DFT results

DFT (r2SCAN) gives Ag2GeO3 (P212121, No. 19) a BTE-calculated LTC along the a axis at 300 K using r2SCAN of 1.58 W/m·K, a BTE-calculated b-direction phonon thermal conductivity κph at 300 K in r2SCAN of 1.15 W/m·K, a lattice thermal conductivity κL in the c direction at 300 K from the phonon BTE with the r2SCAN functional of 1.37 W/m·K, a phonon mean free path at 50% cumulative lattice thermal conductivity at 300 K (BTE, r2SCAN) of 11.1 nm, a Tr(κL)/3 of the isotopically pure material at 300 K (BTE, r2SCAN functional) of 1.37 W/m·K and a 4ph scattering rate Γ_4ph normalised by the total rate for heat-carrying modes at 300 K (BTE with r2SCAN force constants) of 11.6 %. DFT (r2SCAN) gives the (10-11) surface of Hf2AlC MAX phase (P63/mmc) an E_surf of 2.18 J m⁻². DFT (r2SCAN) gives TmVO4 (I41/amd) (remark: 4f levels left out) a calculated VBM–CBM gap of 3.32 eV. Experiment gives it a band gap of 3.7 eV (optical measurement). r2SCAN+rVV10 gives TiTaSe (P4/nmm) a formation energy from the elements of -0.86 eV atom⁻¹. r2SCAN+rVV10 gives Ni3GeS (Pmc21) a middle principal plasma frequency normalised by the highest of 0.77, a flat-surface solar absorptance of 43 %, a visible light transmittance of a film 10 nm thick of 24 %, a −ε′/ε″ (633 nm) of 0.04, a R(633 nm) of 54 % and a reflectance contrast between polarisations at 633 nm of 10 points. DFT (r2SCAN) gives ZnSb2O6 (P42/mnm, No. 136) a r2SCAN Boltzmann-transport lattice thermal conductivity κl along the best-conducting direction at 300 K of 19.93 W/m·K. r2SCAN+U gives WO(PO4) (Pna21, No. 33) a calculated direct band gap of 0.99 eV. DFT (r2SCAN) gives YB6 (Pm-3m, No. 221) a compression modulus of 180 GPa. When it is measured, the bulk modulus is 165.9 GPa (cubic CaB6-type, 300 K, synchrotron X-ray diffraction in diamond anvil cell). DFT (r2SCAN) predicts that C14 Nb2Co3Si has an atomic volume of 12.6 A^3/atom. DFT (r2SCAN) predicts that a (110)-oriented TiSnO4 surface (P-421m, No. 113) has an ionisation energy of 7.93 eV. DFT (r2SCAN) predicts that LaBiO3 (R3c) has a crystallographic density Dx of 7.68 g/cm³, an energy relative to competing phases of 83 meV/atom and a cohesive energy of 5.40 eV atom⁻¹. r2SCAN+rVV10, for the best-conducting or the mean polarisation gives Pr3InO (Pm-3m, No. 221) (remark: above a zero of ε1 at 0.86 eV that is too damped to count) a lowest plasmon energy for the most conductive or the average polarisation of 8.09 eV. DFT (r2SCAN) predicts that Sc2SnP (R-3m) has a crystallographic density Dx of 4.58 g/cm³, an energy relative to competing phases of 31 meV/atom, a cohesive energy of 4.84 eV atom⁻¹ and a DOS(EF) of 0.36 per eV per atom. G0W0 with spin-orbit coupling gives orthorhombic NaTaO3 (Pnma, No. 62) a calculated VBM–CBM gap of 4.51 eV. In the lab, it shows a band gap of 4.1 eV (orthorhombic, direct). r2SCAN+rVV10 predicts that Bi2O2Te (I4/mmm, No. 139) has an atomic volume of 20.0 A^3/atom. DFT (r2SCAN) gives Na3VO4 (I-42m, No. 121) a formation energy from the elements of -2.34 eV atom⁻¹. In experiments on Na3VO4 (phase not stated), the formation enthalpy is -2.28 eV/atom (298 K).